{"compound": "monoclinic La2N3OY2", "space_group": "Pm", "method": "DFT-PBEsol", "theoretical density [g/cm³]": 6.765, "avg. NN distance rNN [angstrom]": 2.463, "a [angstrom]": 6.109, "length of lattice vector b [angstrom]": 3.527, "c-axis lattice parameter [angstrom]": 6.193, "β (conventional cell) [°]": 109.1}
{"compound": "tetragonal Ga2Te5", "space_group": "I4/m", "system": "+2.25% strain along [100], no Poisson relaxation", "method": "MACE-MPA-0 (machine-learned potential)", "lowest zone-centre optic mode frequency (negative when imaginary) [1/cm]": 53.04}
{"compound": "rhombohedral Cl2Mg2S", "space_group": "R-3m", "method": "DFT (LDA)", "remark": "without LO-TO splitting", "highest Γ-point phonon frequency [1/cm]": 398}
{"compound": "MnFe2Ga3", "space_group": "Cmmm", "method": "PBEsol+DMFT", "largest local d moment surviving at long times in the paramagnet [Bohr magnetons]": 2.834, "maximum instantaneous local moment of a d shell [Bohr magnetons]": 3.154}
{"compound": "tetragonal BaCSnSr2", "space_group": "P4/mmm", "method": "MACE-MPA-0 (machine-learned potential)", "remark": "doubtful: it relaxed to a cell whose proportions differ from the given one's by over 8%", "formation energy from the elements [eV/atom]": 0.0}
{"compound": "tetragonal Ga2MgTe4", "space_group": "I-4", "method": "DFT-r2SCAN", "C33 [GPa]": 45.38, "C44 [GPa]": 24.89, "Voigt-Reuss-Hill Poisson ratio ν_VRH": 0.261, "polycrystalline longitudinal elastic wave velocity vl [km s⁻¹]": 3.260, "polycrystalline transverse sound velocity [km s⁻¹]": 1.854, "Debye temperature from elastic wave velocities [K]": 191.9}
{"compound": "trigonal CuLaS2", "space_group": "P3m1", "method": "DFT-HSE06", "calculated bandgap [eV]": 2.7}
{"compound": "Cu2ZnGeSe2Te2", "space_group": "Fmm2", "method": "DFT-PBEsol", "formation energy from the elements [eV/atom]": -0.2}
{"compound": "monoclinic N6PVZn4", "space_group": "Cm", "method": "WC", "remark": "doubtful: it includes the strain energy of another functional's geometry", "formation energy from the elements [eV/atom]": -0.5}
{"compound": "Al3BN2P2", "space_group": "P-4m2", "system": "+0.8% biaxial strain in the (001) plane", "method": "DFT-r2SCAN", "remark": "without LO-TO splitting", "highest Γ-point phonon frequency [1/cm]": 721}
{"compound": "MgPdGa", "space_group": "I4mm", "method": "MACE-MPA-0 (machine-learned potential)", "C44 [GPa]": 54.72, "Voigt-Reuss-Hill Poisson ratio ν_VRH": 0.338}
{"compound": "hexagonal GeSe2", "space_group": "P6_3mc", "method": "optB88-vdW", "DOS within ~0.2 eV of EF [states/eV per atom]": 0.371}
{"compound": "Hf2VTiN4", "space_group": "Pmm2", "method": "DFT-HSE06", "DOS within ~0.2 eV of EF [states/eV per atom]": 0.197, "spin polarization ratio near the Fermi energy [%]": -24.28, "maximum atom-resolved spin moment [Bohr magnetons]": 1.997}
{"compound": "Hg2Zn2Se3Te", "space_group": "Cm", "system": "+2.4% biaxial strain in the (001) plane, other dimensions held", "method": "DFT-HSE06", "calculated bandgap [eV]": 0.6}
{"compound": "orthorhombic SeSr4Te3", "space_group": "Cmmm", "method": "DFT-r2SCAN", "atomic volume [Å3/atom]": 36}
{"compound": "tetragonal BaNaNb2O6", "space_group": "P4/mmm", "method": "DFT-r2SCAN", "room-temperature resistivity [μΩ-cm]": 17}
{"compound": "hexagonal CGeW2", "space_group": "P6_3/mmc", "method": "HSE03", "lowest zone-centre optic mode frequency (negative when imaginary) [1/cm]": 56.23}
{"compound": "tetragonal Ba2MnO2P2Zn2", "space_group": "I4/mmm", "system": "fixed Ba2MnZn2As2O2 cell", "method": "DFT-r2SCAN", "avg. NN distance rNN [angstrom]": 2.441, "mean bond length between the P site and its 4 nearest neighbours [angstrom]": 2.517}
{"compound": "orthorhombic Mg2S5SeSn4", "space_group": "Pmm2", "method": "BEEF-vdW", "remark": "doubtful: the gap is so narrow that the bands may be inverted", "average electron effective mass [m₀]": 0.27}
{"compound": "cubic InN", "method": "r²SCAN50", "atomic volume [Å3/atom]": 15, "observed": "InN (P63mc): volume = 15.39 Å³/atom (diffraction)"}
{"compound": "orthorhombic C4TaTi2W", "space_group": "Pmm2", "method": "DFT-PBEsol", "bulk modulus [GPa]": 274}
{"compound": "hexagonal GeSi", "space_group": "P-6m2", "system": "(0001) biaxial strain, ε = +0.5%", "method": "DFT (LDA)", "atomic volume [Å3/atom]": 21}
{"compound": "ilmenite NiO3Ti", "space_group": "R-3", "method": "B3LYP", "remark": "not the ground state; doubtful: the step to a band edge, which was taken from another method's bands, may not hold here", "calculated bandgap [eV]": 4.2}
{"compound": "trigonal CoCs2FS2", "space_group": "P-3m1", "method": "SOGGA11", "atomic volume [Å3/atom]": 25}
{"compound": "monoclinic InO8SbV2", "space_group": "P2", "system": "fixed BiSbV2O8 cell", "method": "DFT-HSE06", "remark": "without LO-TO splitting", "highest Γ-point phonon frequency [1/cm]": 954}
{"compound": "orthorhombic Al5Mo3", "space_group": "Cmmm", "method": "GAM", "atomic volume [Å3/atom]": 15}
{"compound": "tetragonal Al4Co5Si", "space_group": "P4/mmm", "method": "DFT-PBEsol", "a [angstrom]": 2.802, "c-axis lattice parameter [angstrom]": 14.12, "theoretical density [g/cm³]": 6.455, "avg. NN distance rNN [angstrom]": 2.413}
{"compound": "CaF2", "space_group": "Fm-3m", "system": "-1.5% uniaxial strain along [110]", "method": "DFT-PBEsol", "ΔE vs. the undeformed cell [meV per atom]": 0.925, "uniaxial tensile stress (negative in compression) [GPa]": -1.490}
{"compound": "trigonal HfSe2SnTe2", "space_group": "P-3m1", "method": "rev-vdW-DF2", "DOS within ~0.2 eV of EF [states/eV per atom]": 0.178, "VRH shear modulus G [GPa]": 17.82, "Hill-averaged Young's modulus [GPa]": 44.93, "C11 [GPa]": 85.92, "C12 [GPa]": 24.43, "C13 [GPa]": 14.69}
{"compound": "rhombohedral BrF6Rb", "space_group": "R-3m", "system": "+3% biaxial strain parallel to (10-10), zero out-of-plane strain", "method": "DFT-PBEsol", "remark": "without LO-TO splitting", "highest Γ-point phonon frequency [1/cm]": 552, "observed": "unstrained BrF6Rb (R-3): highest zone-centre phonon = 564 cm⁻¹ (powder, Raman spectroscopy at room temperature)"}
{"compound": "MgY3O", "space_group": "Pm-3m", "method": "DFT-HSE06", "atomic volume [Å3/atom]": 23}
{"compound": "orthorhombic Au4K2Rb2S3Se", "space_group": "Imm2", "method": "TASK", "average electron effective mass [m₀]": 0.49}